r2SCAN meta-GGA predicts that AlPO4 in C2 (remark: without LO-TO splitting) has a highest Γ-point phonon frequency of 1260 cm⁻¹. r2SCAN meta-GGA gives Cr2BaAs2 in I4/mmm, no. 139 (remark: without LO-TO splitting) a highest Γ-point phonon frequency of 251 cm⁻¹. r2SCAN+rVV10 predicts that platinum sesquisulfide in R-3m, no. 166 (remark: without LO-TO splitting) has a highest Γ-point phonon frequency of 343 cm⁻¹. r2SCAN meta-GGA predicts that α-zinc phosphide (remark: without LO-TO splitting) has a highest Γ-point phonon frequency of 357 cm⁻¹. Experiment gives it a highest zone-centre phonon of 363 cm⁻¹ (single crystal, 295 K, polarised Raman scattering). r2SCAN meta-GGA gives AgBaB9O15 in R3c, no. 161 (remark: without LO-TO splitting) a highest Γ-point phonon frequency of 1523 cm⁻¹. r2SCAN meta-GGA predicts that zinc hexafluorosilicate in R-3, no. 148 (remark: without LO-TO splitting) has a highest Γ-point phonon frequency of 708 cm⁻¹. r2SCAN meta-GGA predicts that C15 Ni2Ca (remark: without LO-TO splitting) has a highest Γ-point phonon frequency of 236 cm⁻¹. r2SCAN meta-GGA gives Ca4Sn3GeN8 in R-3m (remark: without LO-TO splitting) a highest Γ-point phonon frequency of 605 cm⁻¹.